First-principles data

As measured, unstrained C (diamond, Fd-3m) has a band gap of 5.4 eV (298 K). When cubic C (#227) (biaxially strained by -1.5% in the (111) plane) is calculated with hybrid DFT (HSE06), the calculated VBM–CBM gap is 5.40 eV.

As measured, unstrained Zr (hexagonal, P63/mmc) has a band gap of 0 eV (a metal, no gap). We ran DFT-PBE on hcp Zr (biaxially strained by -3% in the (101̄0) plane) and found that its calculated VBM–CBM gap is 0.00 eV.

We ran optB88-vdW on tetragonal ordered Mg₀.₅Zn₀.₅O (#115) (biaxially strained by +0.75% in the (001) plane) and found that its E(ε) − E(0) is 0.573 meV per atom and its direction-averaged in-plane stress σip (positive for tension) is 0.724 GPa.

We ran DFT-PBEsol on a sheet of gallium telluride GaTe (both in-plane lattice constants changed by +1%) and found that its average electron effective mass is 0.26 m₀.

We ran GFN1-xTB (tight binding) on trigonal ordered Sn₀.₂₅Si₀.₇₅ (#156) (remark: without LO-TO splitting) and found that its maximum zone-center phonon frequency (no LO-TO splitting) is 448 cm^-1.

We ran rev-vdW-DF2 on TiMoS2Te2 (P3m1) and found that its calculated VBM–CBM gap is 0.00 eV.

Measurements on Cs2NaYCl6 (Fm-3m) find a volume of 30.97 Å³/atom (diffraction). When cubic cesium sodium yttrium chloride Cs₂NaYCl₆ (#225) is calculated with optB88-vdW, the V/N is 30.5 Å^3/atom.

When ZrO2 (Fm-3m) is measured, the Poisson's ratio is 0.31 (cubic, 298 K). When ZrO2 (phase not stated) is measured, the longitudinal speed of sound is 7020 m/s, or 7.02 km/s (ceramic, sample density 5.70 g/cm3) and the transverse speed of sound is 3660 m/s (ceramic, sample density 5.70 g/cm3). We ran DFT-PBE on cubic ZrO₂ and found that its ν (Hill average) is 0.310, its longitudinal sound velocity vl (polycrystalline) is 7.817 km s⁻¹, its S-wave velocity of the polycrystalline material is 4.105 km s⁻¹ and its θD^el is 611.3 K.

We ran DFT-PBE on In3GaP4 (P-4m2) (+1.6% biaxial strain in the (001) plane) (remark: without LO-TO splitting) and found that its maximum zone-center phonon frequency (no LO-TO splitting) is 323 cm^-1.

When WTiS2Se2 (P-6m2) is calculated with optB88-vdW, the E_f is -0.99 eV/atom.

When tetragonal ordered W₀.₇₅Mo₀.₂₅Ge₀.₇₅Si₁.₂₅ (#99) (biaxially strained by +2.4% in the (001) plane) is calculated with DFT-PBEsol, the calculated VBM–CBM gap is 0.00 eV.

When BaCaHf2O6 (Pm) (+0.75% uniaxial strain along [010]) is calculated with DFT-PBEsol, the longest Ba–X distance (X = first-shell neighbor) is 3.077 Å and the mean transverse normal strain is -0.214 %.